At the SevenNet-0 (machine-learned potential) level, Na2NbO6Ta (space group #148) shows a lowest optical phonon frequency at Γ (imaginary shown as negative) of -122.6 1/cm.
At the PBEsol level, HfMoO5 (space group C2/m) (Cm order with 86% unlike pairs) (remark: doubtful) shows a conduction-band effective mass of 0.82 m₀.
At the PET-OMat-S+D3(BJ) (machine-learned potential) level, rhombohedral Bi2Se3 (space group R-3m) (remark: without LO-TO splitting) shows a top zone-centre optical mode of 178 1/cm. As measured, Bi2Se3 (R-3m) has a highest zone-centre phonon of 173 cm⁻¹ (Raman).
At the PBEsol level, GaInO3 II (+1.5% [0001] uniaxial strain, lateral dimensions fixed) shows a calculated min. direct gap of 1.618 eV. Experimentally, unstrained GaInO3 (β-Ga2O3 type, C2/m) has a band gap of 3.3 eV (approximate).
According to PBE, SeTe3VW (space group #156) (in the unit cell of WMoSeTe3) (remark: doubtful) has a mean density of states in a window of roughly ±0.2 eV centred on E_F of 0.267 states/eV per atom and a spin polarization near the Fermi level of -37.26 %.
At the PBE level, CdPbS2 (space group #123) (at a pressure of 6 GPa) shows a calculated E_gap of 0.00 eV.
At the PBEsol level, rhombohedral KNbO3 (space group R3m) shows a volume of 12.8 Å^3/atom. As measured, KNbO3 (P4mm) has a volume of 12.98 Å³/atom (diffraction).
According to r2SCAN, rock-salt NZr has a unit-cell edge length a of 4.588 angstrom, a calculated density of 7.239 g cm⁻³, a mean NN distance of 2.294 angstrom, a shortest N–neighbor distance in the first coordination shell of 2.294 angstrom and a maximum first-shell N–neighbour separation r_max of 2.294 angstrom. Experimentally, it has a = 4.567 Å (NaCl type) and a density of 7.09 g/cm³ (fcc).
According to r²SCAN+rVV10, IrPt (space group #166) has a mean density of states in a window of roughly ±0.2 eV centred on E_F of 1.251 states/eV per atom and a mean Fermi velocity ⟨v_F⟩ of 5.047 10⁵ m/s.
At the PBEsol level, an atomically thin sheet of BN (+2.25% in-plane biaxial strain) (remark: without LO-TO splitting) shows a top zone-centre optical mode of 1239 1/cm.
At the rev-vdW-DF2 level, Ge2Al2Te5 (space group P-3m1) (at 1 GPa) shows a calculated E_gap of 0.00 eV.
At the WC level, AgORb (space group #139) (biaxially strained by -0.5% in the (100) plane) shows a volume of 23.8 Å^3/atom. Measurements on unstrained AgORb (I4/mmm) find a volume of 23.74 Å³/atom (diffraction).
At the PET-MAD-S 1.6 (machine-learned potential) level, N3TiZr2 (space group #164) shows an E_form of -1.94 eV/atom.
According to PBE+D4, AlGa2InSe4 (space group #156) has a hole effective mass (harmonic mean over directions) of 0.276 m₀.
At the PET-OMAD-S (machine-learned potential) level, Hf2N3Ti (space group #12) (ordered C2/m structure) shows a volume of 10.7 Å^3/atom.
At the revPBE level, chalcopyrite InLiTe2 shows an E_form of -0.67 eV/atom.
According to r2SCAN, ZrTaSiN (space group R3m) has an E_form of -0.82 eV/atom.
According to r²SCAN+rVV10, FeNbAs2Cl2 (space group P-6m2) (+1% biaxial strain in the (0001) plane) has a mean density of states in a window of roughly ±0.2 eV centred on E_F of 0.580 states/eV per atom, a spin polarization near the Fermi level of -19.66 % and a maximum site-projected spin moment of 2.213 Bohr magnetons.
At the PBE level, an atomically thin sheet of Se2Zr (uniaxial strain of +1.2% parallel to the shortest primitive vector) (remark: without LO-TO splitting) shows a top zone-centre optical mode of 247 1/cm.
According to LDA, LiNi6P4 (space group P-6m2) has a volume of 11.2 Å^3/atom.
According to PBEsol, TiWSi4 (space group Amm2) (-2% uniaxial strain along [100]) has a mean density of states in a window of roughly ±0.2 eV centred on E_F of 0.594 states/eV per atom, an energy difference ΔE with respect to the unstrained lattice of 2.427 meV/atom and an axial stress under uniaxial loading (tensile positive) of -2.243 GPa.
According to MACE-MPA-0 (machine-learned potential), Ag3V (space group #221) has a lowest optical phonon frequency at Γ (imaginary shown as negative) of 83.78 1/cm.
At the PET-OMat-S (machine-learned potential) level, Bi2O2Se (space group I4/mmm) (remark: without LO-TO splitting) shows a top zone-centre optical mode of 415 1/cm.
According to PBE, HfW2TiO8 (space group Cmm2) (-1.5% biaxial strain in the (001) plane) has a unit-cell edge length a of 6.755 angstrom, a b lattice parameter of 6.776 angstrom, a unit cell dimension c of 6.035 angstrom, a calculated density of 8.681 g cm⁻³, a mean NN distance of 1.982 angstrom and a shortest Ti–neighbor distance in the first coordination shell of 1.973 angstrom.
At the r2SCAN level, PbSnTe2 (space group #123) (uniaxial [001] strain of +2.4%) shows a unit-cell edge length a of 4.562 angstrom, a unit cell dimension c of 6.613 angstrom, a calculated density of 7.011 g cm⁻³, a mean NN distance of 3.226 angstrom, a shortest Pb–neighbor distance in the first coordination shell of 3.226 angstrom and a maximum first-shell Pb–neighbour separation r_max of 3.307 angstrom.
At the PBE level, CsHINa (space group #99) shows an E_form of -0.80 eV/atom.
At the PBE level, FeNiO2 (space group #123) (biaxially strained by -0.75% in the (001) plane) shows a mean density of states in a window of roughly ±0.2 eV centred on E_F of 0.949 states/eV per atom, a mean Fermi velocity ⟨v_F⟩ of 1.287 10⁵ m/s, a spin polarization near the Fermi level of -93.18 % and a maximum site-projected spin moment of 3.688 Bohr magnetons.
According to PET-OMAD-S (machine-learned potential), C4Ru3Ta (space group #65) (remark: without LO-TO splitting) has a top zone-centre optical mode of 679 1/cm.
According to GFN1-xTB (tight binding), MoSSe (space group #187) (biaxially strained by -1.5% in the (0001) plane) (remark: doubtful: it relaxed to a cell whose proportions differ from the given one's by over 8%) has a volume of 18.5 Å^3/atom.
According to HSE06@PBE, H2Mg2O5Si (space group #44) (biaxially strained by +2% in the (001) plane) has a calculated min. direct gap of 6.438 eV.
At the PET-OMAD-S (machine-learned potential) level, B3N5Sc2 (space group #160) shows a volume of 8.8 Å^3/atom.
At the MACE-MPA-0 (machine-learned potential) level, double perovskite Ba2O6OsZn shows an E_form of -2.04 eV/atom.